crystal & space group & case & experiment & functional & Debye temperature (elastic) [K] \\
\hline
Ca2MgH6 & P-3m1 & - & - & PBEsol & 711.8 \\
Al2AsP & P-6m2 & 3 + 3 superlattice & - & PBEsol & 436.6 \\
ordered Hf$_{0.5}$Ti$_{0.5}$Pd$_3$ & P4/mmm, tetragonal & SL with (m, n) = (1, 1) & - & PBEsol & 386.8 \\
Sc4Ru2LiCu & P4/nmm & 2 + 2 superlattice & - & PBEsol & 347.7 \\
CoAgCu$_4$ & Amm2, orthorhombic & SL with (m, n) = (1, 1) & - & EAM (force field) & 246.1 \\
Rb2SrCaP2 & P-4m2 & - & - & PBEsol & 188.7 \\
B2 Mo$_{0.5}$W$_{0.5}$ & - & SL with (m, n) = (1, 1) & - & r²SCAN & 416.1 \\
Mo$_2$B$_3$ & Cmcm, orthorhombic & - & - & MACE-MPA-0 (machine-learned potential) & 768.1 \\
FePd$_5$ & Cmmm, orthorhombic & - & - & EAM (force field) & 304.4 \\
ordered Hf$_{1.5}$Zr$_{1.5}$Pt$_2$Ni & Pm, monoclinic & SL with (m, n) = (1, 1) & - & SevenNet-l3i5 (machine-learned potential) & 186.1 \\
Sc$_2$Ti$_2$GaGe & P4mm, tetragonal & SL with (m, n) = (1, 1) & - & PET-OMat-S (machine-learned potential) & 379.2 \\
ordered Hf$_{0.5}$Ti$_{0.5}$Cr$_2$ & F$\bar{4}$3m, cubic & SL with (m, n) = (1, 1) & - & r²SCAN & 403.9 \\
ordered SrNiCuSi$_{0.5}$Ge$_{0.5}$ & P3m1, trigonal & SL with (m, n) = (1, 1) & - & PET-OMat-S (machine-learned potential) & 288.4 \\
LiCoIrSi & F$\bar{4}$3m, cubic & SL with (m, n) = (1, 1) & - & r²SCAN & 507.1 \\
Hf2CrCd & P4/mmm & - & - & PBEsol & 249.1 \\
Nb$_6$GeSb & P$\bar{4}$m2, tetragonal & SL with (m, n) = (2, 2) & - & PBEsol & 380.6 \\
ordered Zn$_{0.5}$Cd$_{0.5}$S$_{0.5}$Se$_{0.25}$Te$_{0.25}$ & C2, monoclinic & SL with (m, n) = (1, 1) & - & Stillinger-Weber (force field) & 286.9 \\
Sn$_3$Pb$_3$Se$_2$Te$_4$ & Pm, monoclinic & - & - & PET-OMat-S (machine-learned potential) & 153.9 \\
Zr$_2$SnPt & Amm2, orthorhombic & SL with (m, n) = (1, 1) & - & MACE-MPA-0 (machine-learned potential) & 246.9 \\
Cu$_3$FeSe$_2$S$_2$ & Cmm2, orthorhombic & SL with (m, n) = (1, 1) & - & PBEsol & 247.7 \\
Cu3Ag3Al2 & Pmm2 & 1 + 1 superlattice & - & SevenNet-l3i5 (machine-learned potential) & 255.2 \\
NiIrGe$_2$ & Pmc2$_1$, orthorhombic & SL with (m, n) = (1, 1) & - & MACE-MPA-0 (machine-learned potential) & 321.1 \\
ordered In$_{0.5}$Ga$_{0.5}$P & P3m1, trigonal & SL with (m, n) = (3, 3) & - & GFN1-xTB (tight binding) & 314.5 \\
MnNiN & P2/m, monoclinic & SL with (m, n) = (1, 1) & - & SevenNet-0 (machine-learned potential) & 375.0 \\
CrMoB & P4/nbm & 2 + 2 superlattice & - & PBEsol & 676.5 \\
TaTiCo$_6$ & I4mm, tetragonal & SL with (m, n) = (1, 1) & - & EAM (force field) & 376.7 \\
PbSi$_5$ & P2$_1$/m, monoclinic & - & - & PET-OMat-S (machine-learned potential) & 367.1 \\
TaTiSi2 & Pmc21 & 2 + 2 superlattice & - & MACE-MPA-0 (machine-learned potential) & 464.4 \\
ordered V$_2$CSn$_{0.5}$Ge$_{0.5}$ & P$\bar{3}$m1, trigonal & SL with (m, n) = (2, 2) & - & PBEsol & 540.2 \\
PdTeSe & P3m1, trigonal & SL with (m, n) = (1, 1) & PdTeSe (alloy, CdI2-type 1T, Se/Te disordered, P-3m1): Debye temperature = 213 K (calorimetric, specific heat) & HSE06+D3(BJ) & 232.4 \\
VCrN & P31m, trigonal & SL with (m, n) = (1, 1) & - & PET-OMat-S (machine-learned potential) & 681.5 \\
Pd$_3$CuAgSb & Pmmm, orthorhombic & SL with (m, n) = (1, 1) & - & PBEsol & 285.0 \\